Q: What does r2SCAN give for LaRh6Si4 in P-6m2?
A: The shear modulus is 95 GPa and the Young's modulus is 249 GPa.

Task: estimate the r2SCAN+rVV10 result for Ca5As4P4 in C2/m.
Answer: shear modulus 39 GPa and Young's modulus 94 GPa

Task: estimate the r2SCAN+rVV10 result for D8m pentamolybdenum trisilicide.
Answer: shear modulus 134 GPa and Young's modulus 344 GPa
Experiment gives Mo5Si3 (I4/mcm) a shear modulus of 126 GPa (single crystal, average of single-crystal elastic constants) and a Young's modulus of 323 GPa.

Q: What does r2SCAN give for HoPd5As in P4/mmm?
A: The shear modulus is 53 GPa and the Young's modulus is 141 GPa.